Simulation summary

[r2SCAN] monoclinic Pd₅Te (palladium telluride) [#12]: shear modulus = 36 GPa, modulus of elasticity = 99 GPa
[r2SCAN] MAX-phase Zr₂InN, interstitial hydrogen atom: binding energy Eb of one inserted H atom = -0.08 eV, volume occupied by a single inserted H atom = 1.4 Å^3, H-induced change in net cell magnetic moment (one atom added) = 0.00 μ_B
[r2SCAN] orthorhombic ordered FeGa₀.₂Al₀.₈ [#47]: calculated Eg = 0.00 eV
[r2SCAN] tetragonal KLi₃SiO₄ [#87]: heat of formation = -2.49 eV atom⁻¹
[r2SCAN] orthorhombic CaYHfCu₄Ge₄ [#44]: calculated Eg = 0.00 eV
[r2SCAN] cubic MgNbFe₄ intermetallic [#216]: mean energy for a set of vacant lattice sites = 2.45 eV
[r2SCAN+rVV10] Ga2Se5 [C2/m], (20-1) surface: ionization energy = 5.52 eV
[r2SCAN] MAX-phase Ta₂GaC, (101̄1) facet: surface energy γ = 2.32 J/m2
[r2SCAN, harmonic] Ni2Sn [P63/mmc]: frequency of the lowest-lying optic mode at the Brillouin-zone centre (r²SCAN, imaginary taken as negative) = 53 cm⁻¹, highest Γ-point phonon frequency without LO-TO splitting (r2SCAN) = 259 cm⁻¹, lowest wavenumber of the cell-doubling phonons calculated with r2SCAN (negative if imaginary) = 35 cm⁻¹, frequency of the most unstable phonon mode from r2SCAN (negative, or 0 if all modes are stable) = 0 cm⁻¹, highest lattice vibrational frequency from the r2SCAN meta-GGA = 273 cm⁻¹, mean phonon wavenumber at the r²SCAN level = 151 cm⁻¹
[r2SCAN] tetragonal TaMo₂B₂ (tantalum molybdenum boride) [#127]: heat of formation = -0.50 eV atom⁻¹
[r2SCAN] rhombohedral KScSe₂ (potassium scandium selenide) [#166]: average volume per atom = 26.1 Å3/atom
[r2SCAN+rVV10] cubic ordered Mg₀.₇₅Cd₀.₂₅Se [#215], neutral vacancy on the cadmium sublattice: change in net magnetic moment per vacancy = 2 μ_B
[r2SCAN] triclinic Fe₂Co₁₃ intermetallic [#2]: heat of formation = 0.00 eV atom⁻¹
[r2SCAN] triclinic Hf₁₄ZrTcO₃₂ (hafnium zirconium technetium oxide) [#1]: heat of formation = -3.65 eV atom⁻¹
[r2SCAN+U+rVV10] trigonal Mg₂Ni₂Ta₂O₉ (magnesium nickel tantalum oxide) [#165]: largest local moment = 1.71 μ_B, magnetisation μ0M = 0.00 T, energy of the lowest non-ferromagnetic order relative to the ferromagnetic state = -3 meV per magnetic atom
[RPBE] V2Pt3 [Immm], (101) surface, slab: large: RPBE ΔE_ads(*H) = -0.45 eV, RPBE ΔE_ads(*S) = -2.159 eV, ΔE_H* − ΔE_S* (RPBE) = 1.71 eV
[derived from HSE06, and from the study of doping limits (r2SCAN, against HSE06's band edges)] 6H-SiC [P63mc]: energy span from the hole-doping limit to the electron-doping limit = 5.12 eV
[r2SCAN] hexagonal Er₃Rh₂In₃ intermetallic [#189] (remark: 4f levels left out): calculated Eg = 0.00 eV
[r2SCAN+rVV10] orthorhombic Sc₄Bi₃Se (scandium bismuth selenide) [#65], neutral vacancy on the selenium sublattice, selenium-rich environment: formation energy = 4.78 eV
[r2SCAN+rVV10] cubic Li₂InBi intermetallic [#225], (110) facet: surface energy γ = 0.52 J/m2
[r2SCAN] Ta36Al12SiC11 [P2/m], no spin: ρ = 12.93 g/cm^3, energy of cohesion = 7.43 eV atom⁻¹, electronic density of states at the Fermi level N(EF) = 0.361 per eV per atom
[r2SCANh] orthorhombic ordered Mg₂W₀.₈₇₅Mo₀.₁₂₅O₅ [#42]: calculated band gap including spin-orbit coupling = 3.38 eV, ρ = 5.28 g/cm^3, signed distance to the hull of all other phases (positive above) = 78 meV/atom
[HSE06] Ge6SiO8 [F-43m]: calculated Eg = 3.32 eV
[r2SCAN+U+rVV10] spinel ZnGa₂O₄ [#227]: heat of formation = -2.10 eV atom⁻¹
[an optimally tuned hybrid with spin-orbit coupling] Cu2MgSiS4 [Pmn21]: calculated Eg = 3.46 eV [lab value: band gap = 3.2 eV (powder, UV/Vis/NIR diffuse reflectance)]
[r2SCAN+rVV10] monoclinic Ga₂TeS₂ [#9]: total magnetic moment per atom = 0.00 μB/atom
[HSE06] monoclinic Sc₃InS₆ (scandium indium sulfide) [#15]: calculated Eg = 2.25 eV
[r2SCAN+U, scaled to measurement] orthorhombic TlCaBr₃ (thallium calcium bromide) [#63]: Mn²⁺ emission energy (r2SCAN+U) = 2.13 eV
[HSE06] LaNbO4 [P21/c]: calculated Eg = 4.91 eV [lab value: LaNbO4 (monoclinic fergusonite, C2/c): band gap = 4.35 eV (powder, UV-vis diffuse reflectance)]
[HSE06] tetragonal AgAlSnTe₄ (silver aluminum tin telluride) [#82]: calculated smallest direct band-gap energy Eg,dir = 1.61 eV, calculated band gap including spin-orbit coupling = 0.95 eV
[r2SCAN0] tysonite-type BiF₃: calculated Eg = 8.05 eV
[r2SCAN] orthorhombic Hf₂O (hafnium oxide) [#58], (010) facet: E_vac − EF = 3.92 eV